According to r2SCAN+rVV10, CaGaF5 [C2/c] has an energy of formation of -3.51 eV per atom.
According to r2SCAN+rVV10, LaAsS [P21/m, monoclinic] has a net moment of 0.00 μB per atom.
According to r2SCAN meta-GGA, Pt2Ga [Pnma, orthorhombic] has a density of 17.09 g/cm³, an energy above competing phases of -12 meV/atom, a cohesive energy of 5.31 eV/atom and a states at Fermi level of 0.36 per eV per atom.
According to r2SCAN+rVV10, KGe3P3 [Pnma, orthorhombic] has a volume of 23.9 Å³ per atom.
At the r2SCAN meta-GGA level, Ca15Rh(O2)16 [C2, monoclinic] (remark: the magnetic order is undecided) shows a largest atomic moment of 1.82 μB, a magnetisation of 0.06 T and a lead of parallel spins over the best other order of 0.0 meV per magnetic atom.
According to r2SCAN+rVV10, Ti2MoTe2S4 [R-3m, rhombohedral] has a density of 4.98 g/cm³, an energy above competing phases of 36 meV/atom, a cohesive energy of 4.79 eV/atom and a states at Fermi level of 0.20 per eV per atom.
At the r2SCAN meta-GGA level, zinc(II) sulfide [P6422, hexagonal] shows a density of 4.56 g/cm³, an energy above competing phases of 187 meV/atom and a cohesive energy of 3.01 eV/atom. When ZnS (phase not stated) is measured, the density is 4.09 g/cm³ (300 K) and the cohesive energy is 615.51 kJ/mol, or 3.1897 eV per atom (standard enthalpy of atomisation at 298 K).
According to r2SCAN meta-GGA, Li2S2O7 [Pnma, orthorhombic] has a net moment of 0.00 μB per atom.
According to r2SCAN meta-GGA, the (10-1) surface plane of Al4SnO8 [P-1, triclinic] (on: cation) (remark: with the NH3 split) has an adsorption energy of NH3 on a metal or metalloid ion of -1.31 eV.
At the r2SCAN+rVV10 level, K4SnS4 [P-43n, cubic] shows a density of 2.46 g/cm³, an energy above competing phases of -41 meV/atom and a cohesive energy of 3.41 eV/atom.
At the r2SCAN meta-GGA level, the (110) surface plane of MnCo4Al5 [P4/mmm, tetragonal] shows a work function of 4.87 eV.
At the r2SCAN meta-GGA level, LiV7O16 [P21/m] shows a density of 3.80 g/cm³, an energy above competing phases of 26 meV/atom, a cohesive energy of 5.88 eV/atom and a states at Fermi level of 0.08 per eV per atom.
At the r2SCAN meta-GGA level, a neutral oxygen-site vacancy in WMoO6 [P21/c, monoclinic] shows a change of the net moment by a vacancy of 0.00 μB.
According to r2SCAN meta-GGA, HfNiAl [P-62m] has a net moment of 0.00 μB per atom.
According to r2SCAN+U+rVV10, Ni(OH)2 [P-3m1] has a volume of 7.6 Å³ per atom. Measurements on it find a volume of 7.80 Å³/atom (293 K, diffraction).
According to r2SCAN, against HSE06's band edges, hydrogen in an interstitial position in orthorhombic yttrium molybdate [Pbcn, orthorhombic] has a defect's acceptor level, above the valence-band top of 4.80 eV and a formation energy of interstitial H⁺ at the valence-band top, from H2 gas of -2.39 eV.
According to r2SCAN meta-GGA, NaAuIn3Pb [P4/nmm] has a shear modulus of 13 GPa and a Young's modulus of 36 GPa.
At the HSE06 hybrid DFT level, CaSi2Se5 [Cmce] shows a theoretical band gap of 2.79 eV.
At the G0W0@r2SCAN level, BaPr2Lu2O7 [Cmc21, orthorhombic] (against: Si) (remark: 4f levels left out) shows a theoretical band gap by G0W0 of 6.13 eV.
According to r2SCAN meta-GGA, Ni9Al6Si10 [Imm2, orthorhombic] has a volume of 13.1 Å³ per atom.
At the r2SCAN+rVV10 level, SrIn2P2 [P63/mmc, hexagonal] shows a density of 4.83 g/cm³, an energy above competing phases of -72 meV/atom and a cohesive energy of 3.65 eV/atom.
At the r2SCAN meta-GGA level, CuW2N3 [P-6m2, hexagonal] shows a net moment of 0.00 μB per atom.
At the r2SCAN meta-GGA level, KYPt4 [R-3m] shows a surface energy of the lowest termination of the easiest face of 0.41 J/m² and a work function of the lowest termination of the easiest face of 1.53 eV.
At the r2SCAN meta-GGA level, FeNiAl2 [Fm-3m, cubic] shows a largest atomic moment of 1.50 μB, a magnetisation of 0.00 T, a size of the spin polarisation at Fermi level of 0.00 % and a lead of parallel spins over the best other order of -107 meV per magnetic atom.
According to r2SCAN meta-GGA, Co3NiSi4 [P1, triclinic] has a theoretical band gap of 0.00 eV.
According to r2SCAN+U, CoGeTeO6 [P42nm, tetragonal] has a theoretical band gap of 1.00 eV.
According to r2SCAN, against HSE06's band edges, a silicon dopant on a phosphorus site in K4BeP2 [R-3m, rhombohedral] has a defect's acceptor level, above the valence-band top of 1.71 eV.
At the r2SCAN meta-GGA level, AlPO4-31 [R-3] shows a density of 1.91 g/cm³, an energy above competing phases of 16 meV/atom and a cohesive energy of 5.90 eV/atom. Experiment gives AlPO4 (phase not stated) a density of 2.56 g/cm³ (specific gravity).
At the r2SCAN meta-GGA level, the (001) surface plane of CuAu [I41/amd, tetragonal] shows a surface energy of 1.24 J/m².
According to r2SCAN meta-GGA, the (10-11) surface plane of Mo6C5 [P63/mmc, hexagonal] has a work function of 4.98 eV.
According to r2SCANh, TlCu15Zn8Sn8S32 [P-4] has a theoretical band gap of 0.89 eV.
At the rev-vdW-DF2 level, Bi2Se3 [C2/c] shows a net moment of 0.00 μB per atom.